## rhombohedral AgGaTe2 (silver gallium telluride) (R3m), (11-20) slab, t_film = 11.1 Å
rMS-RPBEl results
remark: doubtful: it includes the strain energy of another functional's geometry
surface energy γ: 0.05 J/m²

## ilmenite SnTiO3
r²SCAN+rVV10 results
length of lattice vector a: 5.061 Å
c: 20.54 Å
density: 4.692 g/cc
nearest-neighbor distance averaged over all atoms: 1.959 Å
average interlayer spacing: 6.846 Å
expt.: a = 5.075 Å (powder X-ray diffraction)

## Co3Zn (P4/mmm)
SOGGA results
second-order elastic constant C12: 102.2 GPa
second-order elastic constant C13: 173.8 GPa
second-order elastic constant C33: 244.2 GPa
second-order elastic constant C44: 143.0 GPa
maximum local spin moment: 1.604 Bohr magnetons
ν_VRH: 0.307

## orthorhombic Li2SnS2Se (Cmc21)
DFT (PBEsol) results
formation enthalpy: -0.88 eV/atom